Simulation summary

We ran r²SCAN+rVV10 on GeS2 (space group #137) and found that its volume per atom is 22.2 A^3/atom. Experimentally, GeS2 (I-42d) has a volume of 22.88 Å³/atom (diffraction).

When CdBeSiSe4 (space group #82) is calculated with r²SCAN+rVV10, the volume per atom is 23.4 A^3/atom.

When BiCuTe2 (space group P3m1) is calculated with r²SCAN+rVV10, the volume per atom is 29.1 A^3/atom.

When CuSe (space group #164) is calculated with r²SCAN, the volume per atom is 19.7 A^3/atom. Experiment gives CuSe (P63/mmc) a volume of 19.31 Å³/atom (diffraction).

When CsCuAu2S2 (space group #162) is calculated with r²SCAN+rVV10, the volume per atom is 27.2 A^3/atom.

We ran r²SCAN on KNaHg2F6 (space group Pmc21) and found that its volume per atom is 16.0 A^3/atom.

When Na2MoO4 (space group Cmcm) is calculated with r²SCAN+U, the volume per atom is 14.9 A^3/atom. When Na2MoO4 (Fd-3m) is measured, the volume is 13.50 Å³/atom (298 K, diffraction).

We ran r²SCAN+rVV10 on Nb3ICl6 (space group I4/mmm) and found that its volume per atom is 26.5 A^3/atom. As measured, Nb3ICl6 (Pa-3) has a volume of 24.87 Å³/atom (diffraction).

We ran r²SCAN on Ca5Pd2Sb (space group #140) and found that its volume per atom is 27.9 A^3/atom.

When NaHf4PtPb2 (space group #140) is calculated with r²SCAN, the volume per atom is 21.8 A^3/atom.

When PaAs (space group Fm-3m) is calculated with r²SCAN, the volume per atom is 24.2 A^3/atom.

When KZnP (space group P213) is calculated with r²SCAN, the volume per atom is 23.8 A^3/atom. In experiments on KZnP (P63/mmc), the volume is 24.48 Å³/atom (diffraction).

We ran r²SCAN+rVV10 on CsLaBe4N4 (space group P4/mbm) and found that its volume per atom is 13.7 A^3/atom.

We ran r²SCAN on LuSb2O4Cl (space group #90) (non-spin-polarized) and found that its volume per atom is 16.3 A^3/atom.

We ran r²SCAN on Sr13Ti12GeO39 (space group R-3) and found that its volume per atom is 11.8 A^3/atom.

We ran r²SCAN on BaHf(BO3)2 (space group R-3c) and found that its volume per atom is 13.0 A^3/atom. As measured, BaHf(BO3)2 (R3c) has a volume of 13.00 Å³/atom (295 K, diffraction).